First-principles data

According to DFT (LDA), iron gallium antimonide (Fe₆GaSb) (P6̄m2) (ferromagnetically ordered) (remark: doubtful: it includes the strain energy of another functional's geometry) has a formation energy of 0.04 eV/atom.
At the TASK level, ordered Cd₀.₅Zn₀.₅S₀.₅Se₀.₅ (P3m1) (-0.75% (0001) biaxial strain) shows a hole mass (harmonic mean over directions) of 0.488 m_e.
At the PBE+D3(BJ) level, Mg2Br3I (P3m1) (remark: without LO-TO splitting) shows a highest zone-center phonon frequency of 322 cm-1.
At the DFT-PBEsol level, scandium yttrium aluminum nitride (ScYAl₂N₄) (P2/m) (remark: doubtful) shows a mean electron effective mass of 0.34 m_e.
According to MACE-MPA-0 (machine-learned potential), cadmium mercury selenide (CdHg₂Se₃) (C222) has a bulk modulus of 39 GPa.
According to DFT-r2SCAN, Ti₂CGe MAX phase (+3% [0001] uniaxial strain) (remark: doubtful) has a density of states within about 0.2 eV of the Fermi level of 0.394 states/eV per atom.
According to DFT-r2SCAN, Cd₃Se₂Te (P3m1) (under biaxial strain of +3% in the (0001) plane, other dimensions fixed) has a mean distance to the nearest neighbour of 2.724 Å, a shortest distance from Cd to its first shell of neighbours of 2.686 Å and a longest distance from Cd to its first shell of neighbours of 2.874 Å.
At the PW91 level, zirconium niobium nitride (ZrNbN₂) (P4/mmm) (+2.4% (001) biaxial strain) (remark: doubtful) shows an energy relative to the unstrained cell of 22.89 meV/atom.
According to DFT-PBEsol, WC-type NbN (P6̄m2) (external pressure of 4 GPa) has a volume of 10.5 Å³/atom. Experiment gives NbN (P-6m2) at ambient pressure a volume of 10.44 Å³/atom (diffraction).
According to DFT-r2SCAN, sodium molybdenum oxide (NaMoO₃) (R3̄c) (initialized in the R3̄c phase) has a density of states within about 0.2 eV of the Fermi level of 0.214 states/eV per atom.
At the PET-OMAD-S (machine-learned potential) level, intermetallic Ta₂MoLi (Fm3̄m) shows a shear modulus (Hill average) of 55.67 GPa, a Young's modulus (Hill average) of 150.4 GPa, an elastic constant C11 of 220.1 GPa, an elastic constant C12 of 142.4 GPa, an elastic constant C44 of 70.88 GPa and a Poisson's ratio (Hill average) of 0.351.
According to PBE+D3(BJ), magnesium copper mercury oxide (Mg₂CuHgO₄) (R3m) has a net magnetic moment of 0.13 μB/atom.
According to DFT-PBE, gamma′-Ni₃Al has a bulk modulus of 180 GPa. In the lab, Ni3Al (Pm-3m) shows a bulk modulus of 173.9 GPa (L1_2).
According to optB88-vdW, WVSeTe₃ (P3m1) (remark: doubtful: it includes the strain energy of another functional's geometry) has a formation energy of -0.24 eV/atom.
At the SevenNet-0 (machine-learned potential) level, intermetallic BaHfNi₄Al₆ (P6/mmm) (-1.2% (0001) biaxial strain) shows a volume of 16.0 Å³/atom.
At the rVV10 level, Si₆C₅Ge (P3m1) shows a volume of 12.8 Å³/atom.